{"formula": "monoclinic Ag2Cu3Al2", "sg": "C2/m", "case": "-3% strain along [001], no Poisson relaxation", "xc": "PBEsol", "remark": "without LO-TO splitting", "highest-frequency Γ mode without LO–TO splitting [cm⁻¹]": 299}
{"formula": "Zr4Hf4SiGe3", "sg": "I4mm", "case": "on the lattice of Zr4Ti4SiGe3", "xc": "PBEsol", "remark": "without LO-TO splitting", "highest-frequency Γ mode without LO–TO splitting [cm⁻¹]": 378}
{"formula": "rhombohedral NaRhS2", "sg": "R-3m", "xc": "PBEsol", "remark": "without LO-TO splitting", "highest-frequency Γ mode without LO–TO splitting [cm⁻¹]": 325}
{"formula": "SnCl2", "sg": "C2/m", "case": "+2.4% biaxial strain in the (100) plane", "xc": "LDA", "remark": "without LO-TO splitting", "highest-frequency Γ mode without LO–TO splitting [cm⁻¹]": 237}
{"formula": "orthorhombic InAsO4", "sg": "Cmmm", "xc": "r2SCAN", "remark": "without LO-TO splitting", "highest-frequency Γ mode without LO–TO splitting [cm⁻¹]": 800}
{"formula": "ZrPd3", "sg": "I4/mmm", "xc": "EAM (force field)", "remark": "without LO-TO splitting", "highest-frequency Γ mode without LO–TO splitting [cm⁻¹]": 213}
{"formula": "rhombohedral ordered ScSi0.5Ge0.5Te3", "sg": "R3", "xc": "r²SCAN+D3(BJ)", "remark": "without LO-TO splitting", "highest-frequency Γ mode without LO–TO splitting [cm⁻¹]": 418}
{"formula": "trigonal BaSnSb2O8", "sg": "P-3m1", "xc": "SevenNet-0 (machine-learned potential)", "remark": "without LO-TO splitting", "highest-frequency Γ mode without LO–TO splitting [cm⁻¹]": 873}
{"formula": "orthorhombic Nb5Si", "sg": "Cmmm", "case": "lattice fixed to that of Nb5Ga", "xc": "r2SCAN", "remark": "without LO-TO splitting", "highest-frequency Γ mode without LO–TO splitting [cm⁻¹]": 276}
{"formula": "hexagonal ZrAgAl", "sg": "P-6m2", "xc": "MACE-MPA-0 (machine-learned potential)", "remark": "without LO-TO splitting", "highest-frequency Γ mode without LO–TO splitting [cm⁻¹]": 288}
{"formula": "tetragonal LiAgIn2Te4", "sg": "I-4", "case": "lattice fixed to that of LiAgGa2Te4", "xc": "r2SCAN", "remark": "without LO-TO splitting", "highest-frequency Γ mode without LO–TO splitting [cm⁻¹]": 391}
{"formula": "tetragonal CaSnS2", "sg": "P4/mmm", "case": "lattice fixed to that of CaSnSe2", "xc": "LDA", "remark": "without LO-TO splitting", "highest-frequency Γ mode without LO–TO splitting [cm⁻¹]": 182}
{"formula": "rhombohedral Ni3Zn3Al", "sg": "R-3m", "xc": "HSE06", "remark": "without LO-TO splitting", "highest-frequency Γ mode without LO–TO splitting [cm⁻¹]": 323}
{"formula": "FeCoNi2", "sg": "P4/mmm", "case": "+1% biaxial strain in the (001) plane", "xc": "HSE06", "remark": "without LO-TO splitting", "highest-frequency Γ mode without LO–TO splitting [cm⁻¹]": 295}
{"formula": "tetragonal BeTe", "sg": "P4_2/mnm", "xc": "PBEsol", "remark": "without LO-TO splitting", "highest-frequency Γ mode without LO–TO splitting [cm⁻¹]": 512, "experiment": "BeTe (F-43m): highest zone-centre phonon = 461 cm⁻¹ (film, Raman scattering)"}
{"formula": "tetragonal BaSiN2", "sg": "I-42d", "case": "+1.6% biaxial strain parallel to (110)", "xc": "PBEsol", "remark": "without LO-TO splitting", "highest-frequency Γ mode without LO–TO splitting [cm⁻¹]": 960}
{"formula": "monoclinic SnPbGe3Si3", "sg": "Pm", "case": "+1.6% biaxial strain parallel to (001)", "xc": "LDA", "remark": "without LO-TO splitting", "highest-frequency Γ mode without LO–TO splitting [cm⁻¹]": 358}
{"formula": "AgNi2AlO4", "sg": "I-42m", "case": "+2.4% biaxial strain in the (110) plane, other dimensions held", "xc": "SevenNet-l3i5 (machine-learned potential)", "remark": "doubtful: the cells may differ in a second way, such as a distortion that only some of them made, so their differences needn't come from the stated change; without LO-TO splitting", "highest-frequency Γ mode without LO–TO splitting [cm⁻¹]": 633}
{"formula": "monoclinic PdCu2", "sg": "C2/m", "case": "under uniaxial strain of +1.2% in the [100] direction", "xc": "MACE-MPA-0 (machine-learned potential)", "remark": "without LO-TO splitting", "highest-frequency Γ mode without LO–TO splitting [cm⁻¹]": 220}
{"formula": "hexagonal W", "sg": "P6/mmm", "xc": "MACE-MPA-0 (machine-learned potential)", "remark": "without LO-TO splitting", "highest-frequency Γ mode without LO–TO splitting [cm⁻¹]": 141}
{"formula": "In4BiSb3", "sg": "I4mm", "case": "at 2 GPa", "xc": "PBEsol", "remark": "without LO-TO splitting", "highest-frequency Γ mode without LO–TO splitting [cm⁻¹]": 144}
{"formula": "rhombohedral Mg2Zn5S7", "sg": "R3m", "xc": "PBEsol", "remark": "without LO-TO splitting", "highest-frequency Γ mode without LO–TO splitting [cm⁻¹]": 406}
{"formula": "Mg3BeTe4", "sg": "P-43m", "xc": "HSE06", "remark": "without LO-TO splitting", "highest-frequency Γ mode without LO–TO splitting [cm⁻¹]": 404}
{"formula": "β-W-type Nb3In", "case": "-0.5% biaxial strain parallel to (110)", "xc": "PBEsol", "remark": "without LO-TO splitting", "highest-frequency Γ mode without LO–TO splitting [cm⁻¹]": 201}
{"formula": "hcp Al", "case": "under uniaxial strain of -0.8% in the [0001] direction", "xc": "HISS", "remark": "without LO-TO splitting", "highest-frequency Γ mode without LO–TO splitting [cm⁻¹]": 325}
{"formula": "tetragonal Tl2HgSiSe4", "sg": "I-42m", "case": "[110]–[001] shear strain: +3.6%", "xc": "LDA", "remark": "without LO-TO splitting", "highest-frequency Γ mode without LO–TO splitting [cm⁻¹]": 390}
{"formula": "monoclinic ordered Cs0.25Rb0.25K0.5Br", "sg": "P2/m", "case": "lattice fixed to that of CsRbK2Cl4", "xc": "r2SCAN", "remark": "without LO-TO splitting", "highest-frequency Γ mode without LO–TO splitting [cm⁻¹]": 163}
{"formula": "TiIrGe", "sg": "P-6m2", "case": "+1.5% uniaxial strain along [0001]", "xc": "PET-OMat-S (machine-learned potential)", "remark": "without LO-TO splitting", "highest-frequency Γ mode without LO–TO splitting [cm⁻¹]": 258}
{"formula": "rhombohedral SrHfP2", "sg": "R-3m", "xc": "PET-MAD-S 1.6 (machine-learned potential)", "remark": "without LO-TO splitting", "highest-frequency Γ mode without LO–TO splitting [cm⁻¹]": 340}
{"formula": "cubic NbW3", "sg": "Fm-3m", "xc": "PBEsol", "remark": "without LO-TO splitting", "highest-frequency Γ mode without LO–TO splitting [cm⁻¹]": 247}
{"formula": "orthorhombic Lu3NbO7", "sg": "Cmcm", "xc": "PBEsol", "remark": "without LO-TO splitting", "highest-frequency Γ mode without LO–TO splitting [cm⁻¹]": 910}
{"formula": "monoclinic ordered Ba0.5Sr0.5Ge2As2", "sg": "P2/m", "xc": "rVV10", "remark": "without LO-TO splitting", "highest-frequency Γ mode without LO–TO splitting [cm⁻¹]": 204}